Calculated properties

crystal & space group & system & method & remark & result & experiment \\
\hline
tetragonal Mn$_{6}$RuPdN$_{2}$ & #123 & - & r2SCAN meta-GGA & - & density of states within about 0.2 eV of the Fermi energy 0.733 states/eV per atom; spin polarisation in the vicinity of the Fermi level -19.74 %; maximum site-projected spin moment 3.361 μB & - \\
hexagonal Gd$_{3}$Rh$_{9}$Sn$_{3}$Si$_{2}$ & #189 & - & PBE+U & - & heat of formation -0.83 eV atom⁻¹ & - \\
tetragonal VMnC & #119 & - & PET-OMat-S (machine-learned potential) & - & volume 10.5 Å³ per atom & - \\
monoclinic ordered Hf$_{0.5}$Ti$_{0.5}$GeO$_{4}$ & #12 & -2% biaxial strain in the (010) plane & GGA-PBEsol & - & calculated smallest valence-to-conduction band gap at the same k-point 1.444 eV & - \\
ZrTi2O & Cmmm & +5.4% shear strain between [001] and [100] & GGA-PBE & - & ⟨d$_{NN}$⟩ 2.230 angstrom; shortest Ti nearest-neighbour distance 2.072 angstrom; longest Ti bond length in the first coordination shell 2.111 angstrom & - \\
tetragonal HfTi$_{2}$N$_{3}$ & #139 & - & SevenNet-0 (machine-learned potential) & - & heat of formation -1.80 eV atom⁻¹ & - \\
rhombohedral trinickel disulfide & - & -3% biaxial strain in the (0001) plane & rev-vdW-DF2 & - & volume 12.8 Å³ per atom & unstrained Ni3S2 (R32): volume = 13.50 Å³/atom (diffraction) \\
cubic Ta$_{6}$GaPb & #200 & - & GGA-PBE & - & volume 18.5 Å³ per atom & - \\
tetragonal RbGaCuAs$_{2}$ & #115 & at 2 GPa & GGA-PBE & doubtful & density of states within about 0.2 eV of the Fermi energy 0.215 states/eV per atom & - \\
Ti2GeSi3 & Aem2 & - & PET-OMAD-S (machine-learned potential) & - & heat of formation -0.43 eV atom⁻¹ & - \\
InGa3O6 & Cm & +1.2% biaxial strain in the (100) plane & CHGNet 0.3.0 (machine-learned potential) & - & strain energy 1.552 meV per atom; half-trace of the in-plane stress tensor (compression negative) 1.728 GPa & - \\
orthorhombic ScPb$_{2}$TaO$_{6}$ & #38 & -1% biaxial strain in the (001) plane & PET-OMat-S (machine-learned potential) & - & minimum optical phonon frequency ω$_{min}$ at the Γ point (imaginary modes negative) 48.93 cm⁻¹ & - \\
rhombohedral OsAgS$_{3}$ & #161 & -1% biaxial strain in the (0001) plane & GGA-PBE & - & volume 18.1 Å³ per atom & - \\
triclinic ordered ZnTe$_{0.5}$S$_{0.25}$Se$_{0.25}$ & #1 & - & PET-OMat-S (machine-learned potential) & - & polycrystalline shear wave velocity 2.193 km s⁻¹; Debye temperature derived from elastic moduli 247.2 K & - \\
trigonal In$_{5}$GaN$_{6}$ & #156 & -3% biaxial strain in the (0001) plane & PET-OMat-S (machine-learned potential) & - & strain energy 22.30 meV per atom; half-trace of the in-plane stress tensor (compression negative) -8.077 GPa & - \\
Cd4S3Te & Amm2 & - & revTPSS & - & calculated smallest valence-to-conduction band gap at the same k-point 0.382 eV & - \\